compound  space group  system  experiment  method  result
BaSrTi2O6  P4/mmm  -  BaSrTi2O6 (alloy, Pm-3m): smallest direct gap 3.96 eV (film, optical transmittance)  PBE+U  calculated E$_{g}$^dir 2.352 eV
MnS  P6$_{3}$/mmc  at 10 GPa  MnS (α, Fm-3m) at ambient pressure: ordered moment 5 μB (for Mn, low temperature, neutron diffraction)  DFT-r2SCAN  DOS within ~0.2 eV of E$_{F}$ 0.139 states/eV per atom; largest local spin magnetic moment μ$_{spin}$ 3.231 Bohr magnetons
Ti$_{3}$W$_{3}$Al$_{2}$C$_{4}$  P$\bar{3}$m1  -2.25% biaxial strain in the (10-10) plane  -  DFT (LDA)  DOS within ~0.4 eV of E$_{F}$ 0.346 states/eV per atom
half-Heusler ZrNiSn  -  -2% biaxial strain in the (001) plane  unstrained ZrNiSn (F-43m): volume 19.04 Å³/atom (diffraction)  DFT-PBEsol  volume per atom 18.1 Å^3/atom